First-principles data

r2SCAN+rVV10 predicts that PdBi2 (space group Fm-3m) has an energy width of the hyperbolic regime of 0.00 eV, a chroma in the L*a*b* color space of 5, a CIELAB L* of 84, a redness (a*) of -1, a CIELAB yellow-blue coordinate b* of -4 and a minimum plasma frequency over polarization directions of 5.86 eV.
DFT-HSE06 predicts that CaRe₂O₈ (calcium perrhenate) (space group P4/nnc, No. 126) has a theoretical smallest direct gap of 5.77 eV and a ρ of 4.34 g cm⁻³. Experimentally, CaRe2O8 (phase not stated) has a density of 4.94 g/cm³.
DFT-r2SCAN predicts that CuYLu₂ (space group P4/mmm, No. 123) (remark: the magnetic order is undecided) has a magnetization M of 0.2 Bohr magnetons per atom.
DFT-r2SCAN predicts that Nb₂MgS₄ (space group Pm, No. 6) has a bulk modulus B of 91 GPa, a rigidity modulus of 62 GPa and a modulus of elasticity of 151 GPa.
DFT-r2SCAN gives cubic diantimony trioxide a theoretical smallest direct gap of 3.86 eV. In the lab, Sb2O3 (Pccn) shows an optical gap of 3.32 eV (taking the transition as direct, at an unstated temperature, by diffuse reflectance, on a powder).
r2SCAN+rVV10 gives TiTl₂O₃ (space group Pnma, No. 62) a ρ of 7.74 g cm⁻³ and a cohesive energy per atom of 5.10 eV atom⁻¹.
DFT-r2SCAN predicts that SbAsO3 (space group P21/c) has an optical dielectric constant of 4.09.
DFT-r2SCAN predicts that CuThLiP₂ (space group P3m1, No. 156) has an optical dielectric constant of 13.92, a min. optical phonon freq. (Γ point) of 93 cm-1 and a wavenumber of the highest vibrational mode at the Brillouin zone center with TO–LO splitting of 487 cm-1.
r2SCAN+rVV10 gives Re2Sb4O13 (space group P21/c) a total (electronic + ionic) dielectric constant of 16.
r2SCAN+rVV10 predicts that PbTe (lead(II) telluride) (space group P6̄m2, No. 187) has a magnetization M of 0.0 Bohr magnetons per atom.
r2SCAN+rVV10 predicts that Cs2PbI6 (space group Fm-3m) has a magnetization M of 0.0 Bohr magnetons per atom.
DFT-r2SCAN gives Li6GeSi (space group Imma) a minimum directional plasma frequency of 1.69 eV, a largest principal value of the plasma frequency tensor of 4.28 eV, a vF (rms) of 5.68 10⁵ m/s, an electron mean free path–resistivity product λρ_0 of 27.0 10⁻¹⁶ Ω m², a product of bulk resistivity and mean free path along the most favourable axis of 17.4 10⁻¹⁶ Ω m² and a product of bulk resistivity and mean free path along the least favourable axis of 83.1 10⁻¹⁶ Ω m².
derived from G0W0@r2SCAN (with r2SCAN's spin-orbit coupling added) predicts that chalcopyrite SnMgP₂ has a theoretical absolute difference between the G0W0+SOC band gap and 1.7 eV of 0.59 eV.
DFT-r2SCAN predicts that cubic perovskite MoBaO₃ (space group Pm3̄m, No. 221) has a mean interband contribution to Im ε between 800 and 2500 nm of 5.6, a spectrally averaged (700–1350 nm) volume-normalised absorption of a small nanosphere in water of 12.5 μm² per μm³ and a spectrally averaged (400–700 nm) volume-normalised absorption of a small nanosphere in water of 28.6 μm² per μm³.
DFT-r2SCAN gives OsP4 (space group C2/m) a theoretical band gap Eg of 0.0 eV. As measured, OsP4 (r, CdP4 type, P21/c) has a band gap of 0.4 eV (powder, 300 to 500 K, thermal gap, twice the resistivity activation energy, resistivity vs temperature).
r2SCAN+rVV10, averaged at 300 K predicts that VOBr (space group Pmmn) has a mean hole effective mass mh* of 6.73 m₀.
DFT-r2SCAN predicts that Sn₂InBr₄Cl (space group I4/mcm, No. 140) has an effective mass of electrons of 0.78 m₀.
DFT-PBEsol predicts that Be₂Ni₃Mg (space group P4/mmm, No. 123) has a ρ(300 K) of 5 μΩ cm.
r2SCAN+rVV10 predicts that ScMgAgCl₆ (space group P312, No. 149) has a ΔHf of -2.0 eV atom⁻¹.
rev-vdW-DF2 gives K₂PdF₄ (potassium tetrafluoropalladate(II)) (space group C2/m, No. 12) a magnetization M of 0.0 Bohr magnetons per atom.
DFT-r2SCAN predicts that Ca₃Bi₂ (calcium bismuthide) (space group P3̄m1, No. 164) has a ρ of 5.00 g cm⁻³.
r2SCAN with independent particles and HSE06's gap, where absorption reaches 1 per μm predicts that Tl₂SiF₆ (thallium(I) hexafluorosilicate) (space group Fm3̄m, No. 225) (gap: HSE06, wavelength: 589, thickness: 500) has a photon energy at which the absorption coefficient reaches 1 μm⁻¹ of 6.12 eV.
a fit to the RPA's screening (on r2SCAN's bands) predicts that CsH (cesium hydride) (space group P6₃/mmc, No. 194) has a range-separation parameter of the model dielectric function of 1.14 Å⁻¹.
r2SCAN+rVV10 predicts that K₂TeI₆ (potassium hexaiodotellurate) (space group P2₁/c, No. 14) has a m*_DOS,e of 0.97 m₀, a smallest principal value of the conduction-band effective mass tensor of 0.57 m₀, an electron effective mass in the heaviest direction of 1.17 m₀, an energy separation to the next conduction band at the CBM of 0.02 eV, a valence-band DOS effective mass of 2.37 m₀ and a mh* along the lightest direction of 0.87 m₀.